- trigonal Ru2Mo2CAs3 [P3m1]: DFT (r2SCAN) formation energy 0.1 eV per atom
- trigonal Ga3YN4 [P3m1]: DFT (PBEsol) cell volume per atom 13 A^3/atom
- orthorhombic VMoTi2Si4 [Pmm2], +3% biaxial strain in the (010) plane: DFT (PBEsol) DOS within ~0.2 eV of EF 0.718 states/eV per atom
- orthorhombic Li2HOCl [Pnma], -1.2% biaxial strain in the (001) plane: DFT (PBEsol) first-shell Li bond distance (max.) 1.921 Å, strain component in the direction normal to (001) 1.320 %
- ScSi2TaO8 [I-4m2]: DFT (PBE) electron band mass 1.82 mₑ
- zinc-blende gallium(III) nitride [F-43m]: DFT (PBE) E − EWZ 5.24 meV per atom
- NiZnO2 [R-3m], on the lattice of SnZnO2: rev-vdW-DF2 computed VBM–CBM gap 0.0 eV
- orthorhombic TiHf3N4 [Cmmm]: DFT (PBEsol) cell volume per atom 11 A^3/atom
- γ′-trinickel aluminide [Pm-3m], +0.8% uniaxial strain along [001]: MACE-MPA-0 (machine-learned potential) strain energy 0.203 meV per atom, uniaxial normal stress (compression negative) 0.742 GPa
- GaAlSb2 [Cm], +4.5% shear strain between [100] and [010]: vdW-DF-cx computed direct band gap 0.342 eV
- tetragonal In5PAs4 [I-4], -2% biaxial strain in the (001) plane: DFT (PBEsol) strain energy 5.437 meV per atom, mean in-plane stress (negative in compression) -1.619 GPa
- BaGe [Cmcm]: PET-OMat-S (machine-learned potential) cell volume per atom 34 A^3/atom; vs observed: volume 32.45 Å³/atom (diffraction)
- Sr2RuTaO6 [P4/mmm], +2.25% uniaxial strain along [110]: DFT (PBEsol) average lateral strain -0.695 %
- rhombohedral YScO3 [R3c]: DFT (PBE) density ρ 4.635 g/cm³, mean nearest-neighbour (NN) spacing 2.108 Å, cell length a 5.578 Å, c 14.51 Å, mean distance between the yttrium site and the 6 closest atoms 2.298 Å; vs observed: YScO3 (perovskite, Pnma): density 4.931 g/cm³ (from unit-cell volume)
- orthorhombic Ni2CoPtB2 [Fmm2], on the lattice of FeCoNi2B2: DFT (PBE) mean nearest-neighbour (NN) spacing 2.116 Å, mean distance between the platinum site and the 15 closest atoms 2.487 Å
- orthorhombic tantalum(V) oxide [Pbam], -3% biaxial strain in the (001) plane: DFT (PBEsol) cell volume per atom 16 A^3/atom; vs observed: unstrained Ta2O5 (Pmmm): volume 12.73 Å³/atom (diffraction)
- half-Heusler BiCuMg: SevenNet-0 (machine-learned potential) polycrystalline shear modulus in the Voigt-Reuss-Hill approximation 16.14 GPa, Young's modulus (Voigt–Reuss–Hill average) 44.34 GPa, elastic stiffness coefficient c11 77.07 GPa, elastic stiffness coefficient c12 48.83 GPa, elastic stiffness coefficient c44 17.66 GPa, Poisson's ratio (Voigt–Reuss–Hill average) 0.373
- monoclinic Ni2TiHfSi4 [Pm], -1% uniaxial strain along [100]: DFT (PBEsol) (remark: doubtful: the k-mesh, or the interpolation on it, may be too coarse) DOS within ~0.2 eV of EF 0.577 states/eV per atom
- triclinic ZrHfSi2N4O2 [P1]: SevenNet-l3i5+D3(BJ) (machine-learned potential) (remark: without LO-TO splitting) highest Γ-point phonon frequency 963 cm^-1
- tetragonal chromium monocarbide [I4/mmm], on the lattice of CrN: DFT (LDA) DOS within ~0.4 eV of EF 1.027 states/eV per atom, maximum spin magnetic moment on a single atom 0.002 μ_B
- cubic AlMoWCu [F-43m]: EAM (force field) cell volume per atom 16 A^3/atom
- trigonal Zn2AuFe3 [P-3m1]: DFT (PBE) DOS within ~0.2 eV of EF 0.643 states/eV per atom, spin polarisation near the Fermi level -45.51 %, maximum spin magnetic moment on a single atom 2.475 μ_B
- gamma-CuBr [F-43m], started as zinc blende: PBE0 computed direct band gap 2.370 eV; vs observed: band gap 3.08 eV (direct)
- cubic perovskite caesium magnesium fluoride: SCAN cell volume per atom 15 A^3/atom